Compound  Space group  System  Method  Remark  Result  expt.
Hf2NbCr2C5  R3m  no spin  DFT (PBE)  -  a-axis lattice constant 3.160 Å; cell length c 36.71 Å; density 9.632 g/cc; nearest-neighbor distance averaged over all atoms 2.176 Å  -
B2 AlRu  -  fixed TiRu cell  DFT (PBEsol)  -  K_0 162 GPa  unstrained AlRu (Pm-3m): bulk modulus = 208 GPa
hafnium titanium selenide Hf3TiSe8  -  isolated sheet  HSE06 hybrid DFT  -  ionization potential (IP) 6.0 eV  -
H2CdO2  P-3m1  -2.4% biaxial strain in the (0001) plane  DFT-LDA  without LO-TO splitting  highest Γ-point phonon frequency 3500 cm⁻¹  unstrained H2CdO2 (P-3m1): highest zone-centre phonon = 3607 cm⁻¹ (powder, infrared absorption)